- AgIn$_{3}$Te$_{2}$Se$_{3}$ (P1, No. 1): r2SCAN+rVV10 net magnetization 0.00 μ_B/atom
- MnCoSi4 (P4/mmm): r2SCAN formation energy -0.25 eV per atom
- Hf$_{2}$NbSi$_{2}$ (P4/mbm, No. 127): r2SCAN formation energy -0.86 eV per atom
- RhPO$_{4}$ (rhodium phosphate) (C2/m, No. 12): TASK calculated TASK band gap indirectness (E$_{dir}$ − E$_{g}$) 0.00 eV
- CsThSbTe (R3m): r2SCAN+rVV10 calculated E$_{g}$^dir 1.45 eV
- CrNb$_{14}$O$_{15}$ (Pmmm, No. 47): r2SCAN mass density 7.13 g/cm3, E$_{compound}$ − E$_{competing}$ phases 21 meV/atom, E$_{coh}$ 6.72 eV per atom, DOS at the Fermi level 0.32 per eV per atom
- CsCl-type ruthenium monosilicide: r2SCAN+rVV10 area-averaged γ of the equilibrium crystal shape (ECS) 2.04 J/m2, flatness of the equilibrium crystal habit 1, elongation of the equilibrium crystal shape 1, sphericity Ψ of the equilibrium particle shape 0.93, energy of formation of a 5 nm nanocrystal -0.463 eV per atom
- (10$\bar{1}$4)-oriented AuHf$_{2}$(PO$_{4}$)$_{3}$ surface (R$\bar{3}$c, No. 167): r2SCAN (remark: perhaps lowered by a distortion) γ$_{surf}$ 0.67 J/m2
- Mg11Zn4ScS16 (I4/mmm), (001) surface: r2SCAN γ$_{surf}$ 0.49 J/m2
- Y4Hg3F18 (I-43m): r2SCAN cell volume per atom 12.4 Å3/atom
- AgSc$_{31}$Se$_{32}$S$_{16}$ (P$\bar{1}$, No. 2): r2SCANh net magnetization 0.00 μ_B/atom
- PbSb$_{2}$(AsPO$_{7}$)$_{2}$(PO$_{4}$)$_{2}$ (R$\bar{3}$, No. 148): r2SCAN+rVV10 cell volume per atom 13.5 Å3/atom
- (011)-oriented Co$_{2}$Ir$_{3}$ surface (C2/m, No. 12): r2SCAN γ$_{surf}$ 2.49 J/m2
- Na3Ge5SbO14 (P321): r2SCAN cell volume per atom 12.7 Å3/atom
- ordered Mg$_{0.5}$Cd$_{0.5}$Te (P$\bar{4}$m2, No. 115), neutral $\mathrm{V_{Cd}}$ center, Cd-rich regime: r2SCAN formation energy E$_{f}$ 3.29 eV
- Li$_{4}$Al$_{4}$AsSe$_{6}$Br (F$\bar{4}$3m, No. 216): r2SCAN+rVV10 mass density 3.50 g/cm3, E$_{compound}$ − E$_{competing}$ phases 15 meV/atom, E$_{coh}$ 3.85 eV per atom
- Hf$_{2}$ON$_{2}$H$_{2}$ (R$\bar{3}$m, No. 166): r2SCAN+D4 cell volume per atom 10.2 Å3/atom
- Zr3AlGe2Si3 (Cmcm), (120) surface: r2SCAN γ$_{surf}$ 1.63 J/m2
- Al2SbAs (Pmn21): HSEsol net magnetization 0.00 μ_B/atom
- ordered Sr$_{0.75}$Ca$_{0.25}$O (Pm$\bar{3}$m, No. 221): HSE06 calculated E$_{g}$^dir 4.86 eV, calculated band gap with SOC 4.83 eV
- CdBON (R-3c): r2SCAN formation energy -1.16 eV per atom
- Hf$_{18}$Te$_{17}$ (P4mm, No. 99): r2SCAN+D3 cell volume per atom 25.4 Å3/atom
- (100)-oriented W$_{3}$Co$_{2}$SiC surface (Fd$\bar{3}$m, No. 227): r2SCAN γ$_{surf}$ 3.39 J/m2
- Nb$_{2}$O$_{5}$ (niobium pentoxide) (P6$_{4}$, No. 172): r2SCAN incompressibility 28 GPa
- Sc$_{2}$B$_{3}$C (P6/mmm, No. 191): r2SCAN shear modulus 221 GPa, Young's modulus (Y) 494 GPa
- MgGeN$_{2}$ (magnesium germanium nitride) (I$\bar{4}$2d, No. 122): r2SCAN+rVV10 cell volume per atom 11.7 Å3/atom
- HgZnSeS (R3m, No. 160): HSE06+D3 calculated E$_{g}$^dir 1.28 eV, calculated band gap with SOC 1.23 eV, mass density 6.66 g/cm3, E$_{compound}$ − E$_{competing}$ phases 67 meV/atom
- AlBr (F-43m): r2SCAN cell volume per atom 44.0 Å3/atom
- Ti$_{5}$V$_{2}$B$_{6}$C$_{3}$ (Cmmm, No. 65): r2SCAN cell volume per atom 9.3 Å3/atom
- AlZr$_{3}$Si$_{2}$Se$_{2}$S (Pmmn, No. 59): r2SCAN cell volume per atom 18.5 Å3/atom
- TiAl$_{2}$Ge (I4/mmm, No. 139): LDA shear modulus 79 GPa, Young's modulus (Y) 195 GPa
- NaBa$_{3}$CaB$_{3}$N$_{6}$ (R$\bar{3}$m, No. 166): PBEsol ΔSCF, scaled to measurement estimated lowest 4f→5d absorption energy of Ce³⁺ 2.31 eV